According to optB88-vdW, β-Y2Si2O7 in No. 12 has a calculated largest gap near EF of 4.881 eV and a calculated energy gap between occupied and unoccupied states of 4.881 eV.
According to HSE, a neutral arsenic-on-antimony antisite defect (As_Sb) (site 2 of 2) in Ga7P4AsSb2 in No. 8 (calculated in a cell of 28 atoms) has a calculated largest gap near EF of 1.189 eV and a calculated energy gap between occupied and unoccupied states of 1.189 eV.
According to optB88-vdW, gallium-site indium (In_Ga) in Ga2Ag2SSe3 in No. 5 (1 out of 8) has a calculated largest gap near EF of 0.489 eV and a calculated energy gap between occupied and unoccupied states of 0.489 eV.
At the GGA-PBEsol level, a neutral indium monovacancy (V_In) in Al4Ga3InAs8 in No. 6 (calculated in a cell of 64 atoms) shows a calculated largest gap near EF of 0.531 eV and a calculated energy gap between occupied and unoccupied states of 0.000 eV.
At the GW (G0W0@PBE) level, indium-site scandium (Sc_In) (site 1 of 2) in Al5GaIn2N8 in No. 8 (1 out of 4) shows a calculated largest gap near EF of 3.395 eV and a calculated energy gap between occupied and unoccupied states of 3.395 eV.
According to GW (G0W0@r²SCAN), a 2D form of Mo3S5Te has a calculated largest gap near EF of 2.349 eV and a calculated energy gap between occupied and unoccupied states of 2.349 eV.
According to LC-ωPBE, CuIrS2 in P21/m (remark: doubtful) has a calculated largest gap near EF of 6.924 eV and a calculated energy gap between occupied and unoccupied states of 6.924 eV.
At the HSE level, a neutral phosphorus monovacancy (V_P) (site 1 of 4) in AlGa3P4 in No. 2 (calculated in a cell of 32 atoms) shows a calculated largest gap near EF of 0.430 eV and a calculated energy gap between occupied and unoccupied states of 0.000 eV.
According to HSE, a neutral chromium monovacancy (V_Cr) in CrKO2 in No. 194 (calculated in a cell of 32 atoms) (remark: not the ground state) has a calculated largest gap near EF of 0.758 eV, a calculated energy gap between occupied and unoccupied states of 0.310 eV, a M_tot per cell of 18 Bohr magnetons and a maximum local spin moment of 2.652 Bohr magnetons.
According to ωB97X, a neutral oxygen monovacancy (V_O) (site 2 of 3) in Hf2PbSrO6 in No. 44 (calculated in a cell of 30 atoms) (remark: doubtful) has a calculated largest gap near EF of 6.501 eV.
According to HISS, selenium-site chlorine (Cl_Se) in GaPSe4 in No. 112 (1 out of 32) has a calculated largest gap near EF of 1.460 eV, a calculated energy gap between occupied and unoccupied states of 1.460 eV, a M_tot per cell of 1 Bohr magnetons and a maximum local spin moment of 0.233 Bohr magnetons.
At the HSE level, manganese-site titanium (Ti_Mn) in MnLi2Br5 in No. 8 (1 out of 4) (remark: doubtful: the moment doesn't fit the electron count, so bands are partly filled on this k-mesh) shows a calculated largest gap near EF of 1.071 eV, a calculated energy gap between occupied and unoccupied states of 0.000 eV, a M_tot per cell of 4 Bohr magnetons and a maximum local spin moment of 4.348 Bohr magnetons.
According to HSE, a neutral interstitial hydrogen atom (H_i) in MnBaAs2O8 in No. 12 (calculated in a cell of 36 atoms) (remark: not the ground state) has a calculated largest gap near EF of 2.332 eV, a calculated energy gap between occupied and unoccupied states of 2.332 eV, a M_tot per cell of 10 Bohr magnetons and a maximum local spin moment of 3.433 Bohr magnetons.
According to HSE, vanadium-site gallium (Ga_V) in tetragonal VLaO4 in No. 141 (1 out of 6) has a calculated largest gap near EF of 3.919 eV, a calculated energy gap between occupied and unoccupied states of 0.000 eV, a M_tot per cell of 2 Bohr magnetons and a maximum local spin moment of 0.438 Bohr magnetons. Measurements on undoped VLaO4 (monoclinic monazite, P21/c) find a band gap of 3.5 eV (powder).
According to vdW-DF-cx, platinum-site gallium (Ga_Pt) in PtRb3H5 in No. 127 (1 out of 4) has a calculated largest gap near EF of 2.558 eV and a calculated energy gap between occupied and unoccupied states of 0.113 eV.
According to GW (G0W0@r²SCAN), gallium-site aluminum (Al_Ga) (site 2 of 3) in Ga3In3PAs5 in No. 8 (1 out of 9) has a calculated largest gap near EF of 0.839 eV and a calculated energy gap between occupied and unoccupied states of 0.839 eV.
At the RS-DDH level, Ba3SiO5 in No. 140 shows a calculated largest gap near EF of 5.979 eV and a calculated energy gap between occupied and unoccupied states of 5.979 eV.
According to HSE, neutral interstitial tellurium (Te_i) in Zn5Be5S8Te2 in No. 8 (calculated in a cell of 40 atoms) has a calculated largest gap near EF of 1.748 eV and a calculated energy gap between occupied and unoccupied states of 1.748 eV.
According to HSE, Rh substituting for In in orthorhombic InS in Pnnm (6.25% Rh) (remark: doubtful: it relaxed to a cell whose proportions differ from the given one's by over 8%) has a calculated largest gap near EF of 1.809 eV and a calculated energy gap between occupied and unoccupied states of 1.809 eV. When undoped InS (orthorhombic, Pnnm) is measured, the band gap is 2.11 eV (single crystal, 10 K, optical absorption).
At the DD-PBE0 level, Ga substituting for Mg in MgO in Fm-3m (1 in 16) (remark: doubtful: the moment doesn't fit the electron count, so bands are partly filled on this k-mesh) shows a calculated largest gap near EF of 4.442 eV, a calculated energy gap between occupied and unoccupied states of 0.000 eV, a M_tot per cell of 0.750 Bohr magnetons and a maximum local spin moment of 0.341 Bohr magnetons. In the lab, undoped MgO (Fm-3m) shows a band gap of 8.0 eV (probably optical gap).
According to r²SCAN, Hf substituting for Lu in Lu3Au3Sb4 in I-43d (1 in 12) has a calculated largest gap near EF of 0.704 eV and a calculated energy gap between occupied and unoccupied states of 0.000 eV.
At the DD-r²SCANH level, hexagonal GaS shows a calculated largest gap near EF of 2.737 eV and a calculated energy gap between occupied and unoccupied states of 2.737 eV. When it is measured, the band gap is 2.5 eV.
At the GW (G0W0@HSE06) level, cubic Y2O3 in Ia-3 shows a calculated largest gap near EF of 6.080 eV and a calculated energy gap between occupied and unoccupied states of 6.080 eV. When Y2O3 (Ia-3) is measured, the band gap is 5.6 eV (cubic).
According to r²SCAN, germanium-site cadmium (Cd_Ge) in hexagonal GeO2 (with 16.7% cadmium) has a calculated largest gap near EF of 2.414 eV and a calculated energy gap between occupied and unoccupied states of 0.652 eV. In experiments on undoped GeO2 (hexagonal, quartz type, P3121), the band gap is 6.6 eV.